| compound | space group | system | theory | result | measured |
|---|---|---|---|---|---|
| Y3NiPd2Al3 | P-6 | - | r2SCAN+rVV10 | density of states N(E) averaged over approximately E_F ± 0.4 eV 0.628 states/eV per atom; mixing energy relative to YNiAl and YPdAl in the P-62m structure 12.29 meV/atom | - |
| EuCo2Al9 | #191 | neutral Co-site vacancy (VCo), 24-atom supercell, referenced to the pure elements | GGA-PBE | energy of formation 2.26 eV | - |
| Ti2NO | #166 | (11-20) surface, 4.5 Å thick film | GGA-PBE | work function 3.23 eV | - |
| θ-Al2O3 | - | (100) surface, 5.8 Å thick film | r²SCAN | surface energy σ 0.75 J m⁻² | Al2O3 (phase not stated): mean surface energy 0.905 J/m² (face) |
| ordered Cd0.5Zn0.5Te | #156 | (11-20) surface, 9.0 Å thick film | PET-MAD-S 1.6 (machine-learned potential) | surface energy σ 0.24 J m⁻² | - |
| C | - | P at a substitutional site (PC) in a sheet, substitution level 1/32 | r²SCAN | VBM depth below vacuum 4.64 eV | - |
| ordered GeS0.5Se0.5 | #11 | - | MS2 | theoretical direct band gap 1.225 eV | GeS0.5Se0.5 (alloy, Pnma): smallest direct gap 1.38 eV (polarised absorption and photoreflectance) |
| Pd3Ni4Ge4Si | #42 | substitutional Zn impurity at the Pd site (ZnPd) (site 1 of 2), substitution level 1/6 | GGA-PBEsol | density of states N(E) averaged over approximately E_F ± 0.4 eV 0.457 states/eV per atom | - |